MACE-MPA-0 (machine-learned potential) gives tetragonal La₂Ni₂In intermetallic (#127) a volume of 22.8 Å³ per atom.

r²SCAN predicts that a 2D form of Sn₄Mg₃CdO₈ (tin magnesium cadmium oxide) (remark: doubtful: it includes the strain energy of another functional's geometry) has a formation energy of -1.65 eV per atom.

PBE predicts that the (110) face of tetragonal TiNiCu intermetallic (#107) (thickness t = 11.1 Å) has a mean distance to the nearest neighbour of 2.488 Å, a distance between the film's outermost nuclei of 8.910 Å and a shortest distance between two atoms of 2.395 Å.

PBEsol gives the (010) face of monoclinic SrLaPd₄As₄ (strontium lanthanum palladium arsenide) (#12) (thickness t = 4.3 Å) a density of states within about 0.2 eV of the Fermi level of 0.399 states/eV per atom.

PBE gives IrRh2 (P-3m1) a density of states within about 0.2 eV of the Fermi level of 1.233 states/eV per atom.

r²SCAN gives cubic W (#229) a volume of 15.9 Å³ per atom. When W (Im-3m) is measured, the volume is 15.85 Å³/atom (298 K, diffraction).

PET-OMat-S (machine-learned potential) predicts that orthorhombic ordered Mo₀.₅W₀.₅Si₂ (#65) has a volume of 13.6 Å³ per atom.

r²SCAN predicts that orthorhombic MgZn₂O₃ (magnesium zinc oxide) (#44) has a lattice constant a of 3.235 Å, a lattice constant b of 9.670 Å, a lattice constant c of 4.539 Å, a density of 4.750 g/cm³, a mean distance to the nearest neighbour of 1.966 Å and a shortest distance between two atoms of 1.957 Å.